crystal & space group & case & method & theoretical band gap E$_g$ [eV] & observed \\
\hline
Be$_3$CdTe$_4$ & R3m, #160 & - & revM06 & 3.4 & - \\
ordered Ta$_{0.5}$Nb$_{1.5}$Se & P4mm, #99 & (001) biaxial strain, ε$_∥$ = +3%, ε$_⊥$ = 0 & HSE12s+SOC & 0.0 & - \\
CdS$_3$Se$_2$Zn$_4$ & R3m, #160 & using the MgZn$_4$S$_3$Se$_2$ cell parameters & HSE06 & 2.4 & - \\
Ni$_5$Ta & F$\bar{4}$3m, #216 & -1.2% strain applied along the [111] axis & HSEsol & 0.0 & - \\
Au$_4$NaP$_2$Rb & I$\bar{4}$, #82 & - & r2SCAN & 0.8 & - \\
HfSi$_4$W$_2$Zr & Pm, #6 & - & r²SCAN+SOC & 0.0 & - \\
spinel silicon nitride & - & +0.8% strain applied along the [001] axis & M06 & 5.7 & unstrained Si3N4 (c (cubic), Fd-3m): band gap 4.8 eV \\
Ca2SnO4 & Pbam & +1.5% biaxial strain in the (001) plane & HSE06 & 4.5 & unstrained Ca2SnO4 (Pbam): band gap 5.05 eV \\
BrC$_2$NO & P$\bar{1}$, #2 & at 1.5 GPa & r²SCAN+rVV10 & 3.1 & - \\
CuPd$_3$ & Pm$\bar{3}$m, #221 & - & LDA+SOC & 0.0 & - \\
TaPtGa & P63/mmc & - & MS0 & 0.0 & - \\
Mo3SSe2Te3 & P3m1 & - & HSEsol+SOC & 0.0 & - \\
Mg2Sb2SeS3I2 & Cm & - & HSE06 & 1.9 & - \\
Ag$_2$Br$_2$Cl$_2$Hg & C2, #5 & [001], [010] shear strain component = +2.25% & DD-PBE0 & 3.3 & - \\
SrPb2Bi & P4/mmm & -1.6% biaxial strain in the (110) plane & HSE06 & 0.0 & - \\
Al$_4$NiRu$_3$ & Pmmm, #47 & - & HSE06 & 0.0 & - \\
CaHIO & P6$_3$mc, #186 & at 1.5 GPa & GW (G0W0@r²SCAN) & 5.6 & - \\
SrYRu2Si2 & P4mm & - & HSE06 & 0.0 & - \\
BiLaRb$_2$Te$_4$ & P2/m, #10 & - & CAM-B3LYP & 4.3 & - \\
Al$_3$As$_2$P & I$\bar{4}$m2, #119 & at 3 GPa & HSEsol & 2.0 & - \\
PbMg3SeTe3 & P3m1 & on the lattice of HgMg3SeTe3 & AK13 & 2.6 & - \\
NaLi2Ag3C6 & R32 & - & DD-RSH-CAM & 4.1 & - \\
GePb & Cm, #8 & at 3 GPa & mTASK & 0.0 & - \\
yttrium dialuminide (YAl$_2$) & P6/mmm, #191 & (0001) in-plane biaxial strain of +2% & HSE06 & 0.0 & unstrained YAl2 (Fd-3m): band gap 0 eV (a metal, no gap) \\